First-principles data

We ran r²SCAN on In2NAs (P3m1) (remark: without LO-TO splitting) and found that its highest phonon wavenumber at q = 0 (without LO–TO splitting) is 531 cm⁻¹. When Ta2P3 (P-6m2) is calculated with HSE06 (remark: without LO-TO splitting), the highest phonon wavenumber at q = 0 (without LO–TO splitting) is 551 cm⁻¹. We ran r²SCAN+D3(BJ) on ordered PtSe1.5Te0.5 (P3m1) (uniaxial strain ∥ [1-100]: +2%, transverse dimensions constant) (remark: without LO-TO splitting) and found that its highest phonon wavenumber at q = 0 (without LO–TO splitting) is 219 cm⁻¹. We ran HISS on YGaO3 (R-3c) (remark: without LO-TO splitting) and found that its highest phonon wavenumber at q = 0 (without LO–TO splitting) is 771 cm⁻¹. We ran PBEsol on KPdO6Br (P312) (remark: without LO-TO splitting) and found that its highest phonon wavenumber at q = 0 (without LO–TO splitting) is 653 cm⁻¹. When TaW3 (P2/m) is calculated with PBEsol (remark: without LO-TO splitting), the highest phonon wavenumber at q = 0 (without LO–TO splitting) is 211 cm⁻¹. When wurtzite AlN (P63mc) (+1% uniaxial strain along [0001], other dimensions held) is calculated with PBEsol (remark: without LO-TO splitting), the highest phonon wavenumber at q = 0 (without LO–TO splitting) is 703 cm⁻¹. Experiment gives AlN (F-43m) a highest zone-centre phonon of 646 cm⁻¹ (film, infrared spectroscopic ellipsometry). When Zr5Nb3 (P4/mmm) is calculated with PET-OMAD-S (machine-learned potential) (remark: without LO-TO splitting), the highest phonon wavenumber at q = 0 (without LO–TO splitting) is 179 cm⁻¹. When Ca2Rh3Ni (R-3m) is calculated with PET-OMat-S (machine-learned potential) (remark: without LO-TO splitting), the highest phonon wavenumber at q = 0 (without LO–TO splitting) is 252 cm⁻¹. When LiCu3TiTe4 (P-43m) (+4.5% biaxial strain in the (111) plane) is calculated with PET-MAD-S 1.6 (machine-learned potential) (remark: without LO-TO splitting), the highest phonon wavenumber at q = 0 (without LO–TO splitting) is 287 cm⁻¹. We ran PET-OMat-S (machine-learned potential) on ordered Cd0.375Zn0.625S (P3m1) (remark: without LO-TO splitting) and found that its highest phonon wavenumber at q = 0 (without LO–TO splitting) is 325 cm⁻¹. When Fr2CdH4 (I4/mmm) is calculated with HISS (remark: without LO-TO splitting), the highest phonon wavenumber at q = 0 (without LO–TO splitting) is 1114 cm⁻¹.